trigonal Al2 B2 Cr1 Nb3 (space group P3m1) by r2SCAN meta-GGA → formation energy -0.33 eV/atom
rhombohedral Ge1 S3 Se3 Sn2 (space group R3) by MACE-MPA-0 (machine-learned potential) (remark: doubtful: it includes the strain energy of another functional's geometry) → formation energy -0.27 eV/atom
hexagonal As4 Cs1 N3 O6 (space group P6/mmm) by r²SCAN+D3(BJ) → formation energy -1.05 eV/atom
monoclinic Mg2 O6 Sc1 W1 (space group C2/m) by SevenNet-0 (machine-learned potential) → volume 11.5 Å³/atom
Ga3Al4P6As (space group R3m), +3.6% biaxial strain in the (0001) plane, other dimensions held by MACE-MPA-0 (machine-learned potential) → energy relative to the unstrained cell 34.08 meV/atom, mean in-plane stress, positive in tension 6.637 GPa
Ta2TiGe3C6 (space group P3m1) by MGGAC → calculated band gap 0.00 eV
orthorhombic Co1 Ir2 Ru1 (space group Pmmm), ↑↑ spin arrangement by BEEF-vdW → calculated band gap 0.00 eV
orthorhombic Na2 Ni1 S2 (space group Ibam) by GGA-PBEsol (remark: not the ground state; without LO-TO splitting) → highest zone-center phonon frequency 330 cm-1
BaAg2GaSe4 (space group I-42m) by GGA-PBEsol → formation energy -0.75 eV/atom
rhombohedral Cl6 Mn1 Ti1 (space group R-3) by DFT-LDA → largest spin moment on one atom 4.255 μB
trigonal Co8 Mo1 Ta1 W2 (space group P3m1) by vdW-DF-cx (remark: doubtful: the average over energy may be far from the value at the Fermi level itself, and can even change the other way) → density of states within about 0.4 eV of the Fermi level 1.481 states/eV per atom
tetragonal Al6 La1 Mn1 (space group P4/mmm) by GGA-PBEsol → density of states within about 0.2 eV of the Fermi level 0.526 states/eV per atom, spin polarisation near the Fermi level -36.40 %, largest spin moment on one atom 2.291 μB, magnetocrystalline anisotropy (positive for an easy axis) -0.038 meV/atom, magnetocrystalline anisotropy per volume (positive for an easy axis) -0.324 MJ/m³, orbital moment of the most magnetic element 0.030 μB
trigonal Co1 Fe2 (space group P-3m1), -1.2% isotropic strain within the (0001) plane by PBEsol+SOC → density of states within about 0.2 eV of the Fermi level 0.763 states/eV per atom, largest spin moment on one atom 2.476 μB, largest orbital moment on one atom, in size 0.081 μB
hexagonal Si1 Ti5 (space group P-62m), under an applied pressure of 5 GPa by PET-MAD-S 1.6 (machine-learned potential) → volume 15.5 Å³/atom
tetragonal Cu4 Ti3 (space group I4/mmm), uniaxial strain ∥ [110]: +1.5% by GGA-PBEsol → net magnetic moment 0.04 μB/atom
Zr6Sn3N2 (space group C2/m) by r2SCAN meta-GGA → mean distance from the Sn site to its 6 nearest neighbours 3.093 Å
orthorhombic Ce1 Pt1 (space group Cmcm), uniaxial strain ∥ [100]: +2.4% by GGA-PBEsol → lattice constant a 3.880 Å, lattice constant b 10.89 Å, lattice constant c 4.273 Å, density 12.33 g/cm³, mean distance to the nearest neighbour 2.922 Å, shortest distance from Pt to its first shell of neighbours 2.922 Å; vs observed: Ce1 Pt1 (Cmcm): a = 3.884, b = 10.845, c = 4.516 Å (diffraction, on the paper's own axes)
La2Co4MgZn (space group Amm2), on the lattice of Sc2Co4MgZn by HISS → density of states within about 0.2 eV of the Fermi level 0.397 states/eV per atom
CdSc4P4Se (space group R3m) by GGA-PBEsol → hole mass (harmonic mean over directions) 2.243 m_e
tetragonal Mg₃BN₃ (magnesium boron nitride) (space group P4/mmm) by rSCAN → mean electron effective mass 0.30 m_e
monoclinic O8 Sr1 V3 (space group P2₁/m) by SevenNet-0 (machine-learned potential) → lowest optical phonon at the zone centre (negative if imaginary) -64.09 cm⁻¹
V2Mn3CoSi2 (space group R3m) by GGA-PBEsol (remark: doubtful: the average over energy may be far from the value at the Fermi level itself, and can even change the other way) → density of states within about 0.2 eV of the Fermi level 0.374 states/eV per atom
Cr (space group Im-3m) by PBEsol+DMFT → largest lasting moment of a d shell in the paramagnet 0.127 μB, largest instantaneous moment of a d shell 1.928 μB, mass enhancement of the quasiparticles 1.235
Ca2MgO2I2 (space group C2/m) by r2SCAN meta-GGA → median energy of the optical transitions 7.440 eV